Calculated properties

Experimentally, CaSnO3 (Pnma) has an optical gap of 4.44 eV (at an unstated temperature). At the DD-RSH-CAM level, cubic perovskite CaSnO3 (Pm-3m) shows a theoretical VBM–CBM gap of 5.19 eV. According to DFT-HSE06, WMo2Se2Te4 (P-6m2) has a theoretical VBM–CBM gap of 0.91 eV. When Bi2Se3 (tetradymite, R-3m) is measured, the band gap is 0.27 eV (298 K). According to revM06, Bi2Se3 (P31c) has a theoretical VBM–CBM gap of 2.53 eV. At the HSE06+D3 level, C8H4N2 (P21/c) shows a theoretical VBM–CBM gap of 4.34 eV. At the DFT-PBEsol level, Cd3GeO (Pm-3m) shows a theoretical VBM–CBM gap of 0.00 eV. At the mBEEF level, Ta2Ti2Cu3 (P3m1) shows a theoretical VBM–CBM gap of 0.00 eV. As measured, Sr3SiO (Pnma) has an optical gap of 0.84 eV (from a Tauc plot for a direct gap, at room temperature, by diffuse reflectance, on a pressed powder). According to r2SCANh, Sr3SiO (Imma) (+1% biaxial strain in the (100) plane, other dimensions held) has a theoretical VBM–CBM gap of 0.78 eV. In the lab, RhSn2 (I4/mcm) shows a band gap of 0 eV (C16, a metal, no gap). At the DFT-PBEsol level, RhSn2 (I4/mcm) shows a theoretical VBM–CBM gap of 0.00 eV. At the DFT (LDA) level, FeTeCl7 (P1) (external pressure of 2 GPa) shows a theoretical VBM–CBM gap of 0.93 eV. According to BEEF-vdW, HfCu2Zn (P4/mmm) has a theoretical VBM–CBM gap of 0.00 eV. According to vdW-DF-C09, RhNi4 (I4/mmm) has a theoretical VBM–CBM gap of 0.00 eV. As measured, unstrained Cu2ZnSnSe4 (kesterite, I-4) has a band gap of 1.0 eV (approximate value). At the SG4 level, stannite Cu2ZnSnSe4 (applied [110]–[001] shear of +6.75%) shows a theoretical VBM–CBM gap of 0.00 eV. According to DD-r2SCANH, SrTeO3 (P21/c) has a theoretical VBM–CBM gap of 6.10 eV. According to DFT-HSE06, BaSrMgS2I2 (Cmcm) has a theoretical VBM–CBM gap of 3.22 eV. At the vdW-DF3-opt2 level, Pb4Zn2Se5Te (P-3m1) shows a theoretical VBM–CBM gap of 0.00 eV. At the BEEF-vdW level, BeHgCuS3 (Imm2) shows a theoretical VBM–CBM gap of 0.00 eV. At the DD-r2SCANH level, Pb2ScBiO6 (Fm-3m) shows a theoretical VBM–CBM gap of 3.92 eV. According to HSE06+D3, Sb4As2TeS3 (Cm) (uniaxially strained by +1.6% along [010], zero transverse strain) has a theoretical VBM–CBM gap of 0.65 eV. At the optB88-vdW level, ZrTiSe2S2 (P2/m) (remark: doubtful: the gap is so narrow that the bands may be crossed or inverted) shows a theoretical VBM–CBM gap of 0.09 eV. At the DFT-HSE06 level, Ir7Mn2 (P-31m) (remark: not the ground state) shows a theoretical VBM–CBM gap of 0.00 eV. At the PBEsol+DMFT level, Mg2Y2MnS6 (C2/m) shows a theoretical VBM–CBM gap of 1.90 eV. At the GW (G0W0 from r2SCAN) level, AlNbO4 (P21212) (under biaxial strain of -0.5% in the (100) plane) shows a theoretical VBM–CBM gap of 3.88 eV. Measurements on unstrained Bi2O3 (β, P-421c) find a band gap of 2.58 eV (indirect). According to LMBJ, tetragonal beta-Bi2O3 (under uniaxial strain of +0.5% in the [110] direction) has a theoretical VBM–CBM gap of 2.72 eV. At the DFT (LDA) level, Sc2TaNbO8 (Pnc2) (external pressure of 12 GPa) shows a theoretical VBM–CBM gap of 2.92 eV.